Computed values

Task: estimate the r2SCAN+D3(BJ) result for C20H10N2 in P-1 (at 3 GPa).
Answer: lowest optical phonon at the zone centre (negative if imaginary) 58.73 cm⁻¹

Q: What does DFT-PBEsol give for Mn$_{2}$FeIn$_{3}$ in P4/mmm, #123?
A: The formation energy is 0.25 eV/atom.

Task: estimate the HSE06+D3(BJ) result for C$_{18}$H$_{4}$Cl$_{4}$As$_{4}$S$_{4}$ in P$\bar{1}$, #2 (pressure: 0.5 GPa).
Answer: computed smallest direct gap 1.608 eV

Task: estimate the DFT-HSE06 result for a free-standing 2D crystal of HfSnTeS$_{3}$.
Answer: computed band gap 0.00 eV

Task: estimate the RPA@r2SCAN result for 1T-tantalum disulphide.
Answer: energy relative to the P-6m2 structure 29.75 meV/atom

Q: What does DFT-HSE06 give for K4LiCuAsP in Cm?
A: The computed smallest direct gap is 1.893 eV.

Task: estimate the PET-OMAD-S (machine-learned potential) result for HfTaAg in P4/nmm.
Answer: shear modulus (Hill average) 51.18 GPa, Young's modulus (Hill average) 136.2 GPa, elastic constant C11 170.7 GPa, elastic constant C12 119.0 GPa, elastic constant C13 110.2 GPa and elastic constant C33 188.4 GPa

Q: What does HSE06+D3(BJ) give for C$_{34}$H$_{20}$F$_{4}$O$_{2}$ in P$\bar{1}$, #2?
A: The computed band gap is 1.73 eV.

Q: What does PET-OMat-S (machine-learned potential) give for Sr$_{2}$Co$_{3}$O$_{3}$S$_{2}$ in Pbam, #55 (remark: not the ground state)?
A: The bulk modulus is 79 GPa.

Q: What does PET-OMat-S (machine-learned potential) give for RbTlZn2P2 in P-3m1?
A: The volume is 25.7 Å³/atom.

Task: estimate the DFT-HSE06 result for MoAu5 in Cmmm (remark: not the ground state).
Answer: formation energy 0.23 eV/atom

Task: estimate the r2SCAN+D3(BJ) result for CH$_{8}$N$_{4}$O$_{4}$Te in P$\bar{1}$, #2 (-2% isotropic strain within the (100) plane).
Answer: longest distance from N to its first shell of neighbours 1.075 Å and strain normal to the (100) plane 3.687 %

Task: estimate the DFT-PBEsol result for Ti in P6/mmm (+0.5% uniaxial strain along [0001]).
Answer: mean Fermi velocity 2.310 10⁵ m/s, energy relative to the unstrained cell 0.339 meV/atom and uniaxial stress, positive in tension 1.183 GPa

Q: What does B1WC give for Ge4SeTe3 in Pm (at 2 GPa) (remark: doubtful: the step to a band edge, which was taken from another method's bands, may not hold here)?
A: The computed band gap is 0.78 eV.

Task: estimate the DFT-PBEsol result for Sc4SnSe3 in Cmmm.
Answer: lowest optical phonon at the zone centre (negative if imaginary) 78.01 cm⁻¹

Task: estimate the DFT-r2SCAN result for Pd$_{2}$Ni$_{3}$In$_{2}$ in C2/m, #12.
Answer: lattice constant a 8.595 Å, lattice constant b 3.836 Å, lattice constant c 6.160 Å, density 10.21 g/cm³, mean distance to the nearest neighbour 2.667 Å and β of the conventional cell 97.88 °

Task: estimate the r2SCAN+D3(BJ)-ATM result for C$_{10}$H$_{6}$Se$_{2}$ in P$\bar{1}$, #2.
Answer: formation energy 0.06 eV/atom

Q: What does DFT-r2SCAN give for CaAuZn$_{2}$Ga in I4mm, #107 (lattice parameters set to SrAuZn$_{2}$Ga values)?
A: The computed band gap is 0.00 eV.

Task: estimate the DFT-r2SCAN result for NaHg$_{2}$GaS$_{4}$ in C2, #5.
Answer: computed band gap 1.36 eV

Q: What does DFT-PBEsol give for ordered In$_{0.5}$Ga$_{0.5}$P$_{0.5}$Sb$_{0.5}$ in P222$_{1}$, #17 (+3% isotropic strain within the (001) plane)?
A: The energy relative to the unstrained cell is 11.94 meV/atom and the mean in-plane stress, positive in tension is 2.336 GPa.

Task: estimate the TPSS result for CdZnGeSe$_{4}$ in I$\bar{4}$, #82 (-4.5% isotropic strain within the (001) plane).
Answer: mean electron effective mass 0.14 m_e

When In7Te10 (R32) at ambient pressure is measured, a = 14.873, c = 18.91 Å (diffraction).
Task: estimate the DFT-r2SCAN result for In$_{7}$Te$_{10}$ in R32, #155 (pressure: 1.5 GPa).
Answer: lattice constant a 14.83 Å, lattice constant c 18.89 Å, density 5.758 g/cm³, mean distance to the nearest neighbour 2.771 Å, shortest distance from Te to its first shell of neighbours 2.732 Å and longest distance from Te to its first shell of neighbours 2.860 Å

Task: estimate the r2SCANh result for In$_{5}$GaP$_{5}$As in P3m1, #156.
Answer: volume 25.0 Å³/atom

Task: estimate the PBEsol+D3 result for indium selenobromide in P6$_{3}$mc, #186.
Answer: computed band gap 1.54 eV